Calculated properties

We ran DFT-HSE06 on the (100) surface of GaAl2N3 (space group I-4m2) (4.7 Å film) and found that its calculated energy band gap is 2.7 eV. As measured, GaAl2N3 (alloy, P63mc) has a band gap of 4.87 eV (film, optical transmittance and reflectance).